{"compound": "AgCu8", "space_group": "I4/mmm, no. 139", "system": "under biaxial strain of +1.6% in the (001) plane", "method": "GGA-PBEsol", "calculated band gap [eV]": 0.0}
{"compound": "Ba3O2Te", "space_group": "P-3m1", "method": "GGA-PBEsol", "calculated band gap [eV]": 0.4}
{"compound": "LiHTe", "space_group": "P21/m, no. 11", "method": "HSE", "calculated band gap [eV]": 2.0}
{"compound": "In3BN4", "space_group": "P-43m, no. 215", "method": "HSE", "calculated band gap [eV]": 0.8}
{"compound": "Rb2PbF2Cl2", "space_group": "I4/mmm", "system": "on the lattice of Cs2PbF2Cl2", "method": "HSE", "calculated band gap [eV]": 4.6}
{"compound": "Ca2As", "space_group": "I4/mmm, no. 139", "method": "r²SCAN", "calculated band gap [eV]": 0.0}
{"compound": "AlBP2", "space_group": "P-4m2, no. 115", "system": "under biaxial strain of -0.5% in the (001) plane", "method": "HSE", "calculated band gap [eV]": 1.3}
{"compound": "Zr2HfN", "space_group": "Immm, no. 71", "system": "cell parameters taken from Zr2TiN", "method": "LAK", "calculated band gap [eV]": 0.0}
{"compound": "Cu2As", "space_group": "P4/nmm", "method": "GGA-PBEsol", "calculated band gap [eV]": 0.0}
{"compound": "CsK2Br3", "space_group": "P-3m1, no. 164", "method": "mBEEF", "calculated band gap [eV]": 5.2}
{"compound": "Cs2SnBrCl3I2", "space_group": "Fmm2, no. 42", "system": "under biaxial strain of +3% in the (100) plane", "method": "HSE", "calculated band gap [eV]": 1.9}
{"compound": "CsRbLi2Br4", "space_group": "Amm2", "method": "r²SCAN", "calculated band gap [eV]": 5.1}
{"compound": "SrMg3S4", "space_group": "Cmmm, no. 65", "method": "HSE", "calculated band gap [eV]": 3.2}
{"compound": "BaNbBiO6", "space_group": "P312, no. 149", "method": "MS-PBEl", "calculated band gap [eV]": 1.5}
{"compound": "Lu2S2Te", "space_group": "P-3m1, no. 164", "method": "DFT-LDA", "calculated band gap [eV]": 1.1}
{"compound": "CsRb3Tl2In2Te4", "space_group": "Pm, no. 6", "method": "HSE", "calculated band gap [eV]": 1.5}
{"compound": "CdSiF6", "space_group": "Fm-3m", "system": "at 16 GPa", "method": "r²SCAN", "calculated band gap [eV]": 7.2}
{"compound": "Rb2CaSnO4", "space_group": "P2/m, no. 10", "method": "HSE", "calculated band gap [eV]": 3.6}
{"compound": "SiC", "space_group": "Imm2", "system": "+3% biaxial strain in the (001) plane", "method": "GLLB-SC", "calculated band gap [eV]": 0.7, "measured": "unstrained SiC (6H, P63mc): band gap 3.03 eV"}
{"compound": "orthorhombic RuB2", "system": "under biaxial strain of +1% in the (100) plane", "method": "vdW-DF3-opt1", "calculated band gap [eV]": 0.0, "measured": "unstrained RuB2 (orthorhombic layered, puckered boron honeycomb, Pmmn): band gap 0 eV (metallic, no gap)"}
{"compound": "AuGaI4", "space_group": "I-4, no. 82", "system": "cell parameters taken from AgGaI4", "method": "M06-SX", "calculated band gap [eV]": 3.2}
{"compound": "Na3WO3F3", "space_group": "R3, no. 146", "system": "+2.4% uniaxial deformation along [0001], cell otherwise fixed", "method": "SOGGA11", "calculated band gap [eV]": 5.0}
{"compound": "RuPtAgAl3", "space_group": "Amm2", "system": "on the lattice of RuPtCuAl3", "method": "HSE", "calculated band gap [eV]": 0.0}
{"compound": "Ca4N2HCl", "space_group": "R-3m, no. 166", "method": "WC", "calculated band gap [eV]": 2.2}